Y3Pt2Ni3 in P-62m was studied in PBEsol+DMFT, where its largest screened d-shell local moment in the paramagnetic phase equals 0.060 Bohr magnetons, its largest instantaneous d-shell magnetic moment equals 0.995 Bohr magnetons and its quasiparticle mass enhancement equals 1.173.
Ti2S in P6_3/mmc was studied in r2SCAN, where its atomic volume equals 16.1 Å^3/atom. Experimentally, Ti2S (Pnnm) has a volume of 14.72 Å³/atom (diffraction).
In4GaP4Bi in R3m was studied in PET-MAD-S 1.6 (machine-learned potential), where its formation energy from the elements equals -0.26 eV/atom.
Within r2SCAN+D3(BJ), gold(III) chloride in P2_1/c (at a pressure of 2 GPa) (remark: doubtful) is found to have a hole effective mass (harmonic mean over directions) of 2.023 m_e.
Mg3WO6 in R3 was studied in optB88-vdW (remark: without LO-TO splitting), where its highest-frequency Γ mode without LO–TO splitting equals 790 1/cm.
alpha-carbon tetrafluoride (at a pressure of 0.5 GPa) was studied in HSE06+D3, where its electron effective mass m* equals 0.66 m_e.
LaLuAl2O6 in P-3m1 was studied in DD-r2SCANH, where its calculated energy gap equals 6.13 eV.
MnPtCu2 in P4/mmm (at a pressure of 7.5 GPa) was studied in vdW-DF, where its total magnetic moment per atom equals 1.14 μB per atom.
Within HSE06, Pd2Ni in I4/mmm (AFM stacking of FM (110) layers) (remark: doubtful: the run may have ended in a false, metastable or unconverged electronic or spin state) is found to have a N(E) within ~0.4 eV of E_F of 0.398 states/eV per atom and a maximum local spin moment of 1.379 Bohr magnetons.
Within evGW0@r2SCAN, Li7TaO6 in R3 (-0.5% biaxial strain in the (10-10) plane) is found to have a calculated energy gap of 7.36 eV.
Within SevenNet-l3i5+D3(BJ) (machine-learned potential), Au2N2C2SO in Pm (fixed Ag2N2C2SO cell) is found to have a G_Hill of 3.29 GPa, a Young's modulus E in the Hill approximation of 9.19 GPa and a Poisson's ratio ν_H in the Hill approximation of 0.397.
Mg4PtCu3 in P4/mmm was studied in HSE06 (remark: without LO-TO splitting), where its highest-frequency Γ mode without LO–TO splitting equals 288 1/cm.
Y3C2 in R-3m (at a pressure of 1 GPa) was studied in r2SCAN, where its atomic volume equals 21.1 Å^3/atom.
Within PBEsol, VMoP2 in P63/mmc is found to have a N(E) within ~0.4 eV of E_F of 0.490 states/eV per atom.
Sc2Rh4CdAl in P4/mmm was studied in PBEsol (remark: without LO-TO splitting), where its highest-frequency Γ mode without LO–TO splitting equals 323 1/cm.
HgAsP in R3m was studied in LDA, where its minimum optical phonon frequency ω_min at the Γ point (imaginary modes negative) equals 25.41 1/cm.
Within sX-LDA, AlB2As3 in P6_3mc is found to have a strong-absorption onset (α = 10 μm⁻¹) of 3.030 eV, a reflectance (589 nm) of 30.09 %, a 589 nm refractive index of 3.429, an Im(ñ) at 589 nm of 0.060, a 193 nm refractive index of 2.006 and an Im(ñ) at 193 nm of 3.252.
SrAuO2 in C2/m (-1.5% uniaxial strain along [010]) was studied in HSE06, where its longest Sr–neighbour distance in the first coordination sphere equals 2.584 Å and its mean ε_trans equals 0.347 %.
Y6MoO12 in R-3 was studied in MACE-MPA-0+D3(BJ) (machine-learned potential), where its atomic volume equals 13.7 Å^3/atom.
Within r2SCAN, SrLaVO4 in Fmm2 is found to have a formation energy from the elements of -3.22 eV/atom.
Within LDA, ordered Hg0.25Mg0.75S0.75Te0.25 in P3m1 (remark: doubtful: it includes the strain energy of another functional's geometry) is found to have a formation energy from the elements of -0.99 eV/atom.
tungsten triselenide in Pm-3m was studied in SevenNet-0 (machine-learned potential) (remark: doubtful: it includes the strain energy of another functional's geometry), where its formation energy from the elements equals 0.24 eV/atom.
Within PBEsol, MgZnSnO4 in Cm (remark: doubtful: two programs disagree under PBEsol) is found to have a 193 nm refractive index of 2.148.
Within HSE06, NaFeAlH6 in P312 is found to have a calculated lowest direct bandgap of 3.528 eV.
Cu2ZnGeSTe3 in Cm (+2.4% biaxial (001) strain at constant perpendicular cell length) was studied in MACE-MPA-0 (machine-learned potential), where its energy relative to the unstrained structure equals 9.067 meV atom⁻¹ and its avg. in-plane stress (+ = tension) equals 2.215 GPa.
Co2IrNi3Ga2 in P-4m2 was studied in r2SCAN, where its cell length a equals 3.682 Å, its c lattice constant equals 6.960 Å, its density equals 11.01 g/cc, its average nearest-neighbor distance equals 2.510 Å, its d_min(Co–first shell) equals 2.512 Å and its longest Co–neighbour distance in the first coordination sphere equals 2.604 Å.
RbMgCuTe2 in I-4m2 (uniaxial strain ε = +2% along [110]) was studied in DD-RSH-CAM, where its calculated energy gap equals 3.10 eV.
Within PBEsol, ordered Sc3Mg0.5Zn0.5O in Fm-3m (under biaxial strain of +1.6% in the (110) plane) is found to have a N(E) within ~0.2 eV of E_F of 0.491 states/eV per atom, an energy relative to the unstrained structure of 5.847 meV atom⁻¹ and an avg. in-plane stress (+ = tension) of 3.387 GPa.
Within HSE06, germanium dioxide in Fm-3m is found to have a calculated lowest direct bandgap of 3.188 eV. Measurements on GeO2 (rutile, P42/mnm) find a band gap of 4.68 eV (10 K, optical absorption).
CoPd3 in P4/nmm was studied in r2SCAN, where its calculated energy gap equals 0.00 eV.
Within PET-OMAD-S (machine-learned potential), Ga5Al2As4P3 in R3m (remark: without LO-TO splitting) is found to have a highest-frequency Γ mode without LO–TO splitting of 430 1/cm.
Within PBEsol, Fe9Co2Ni in P4/mmm is found to have a total magnetic moment per atom of 2.21 μB per atom.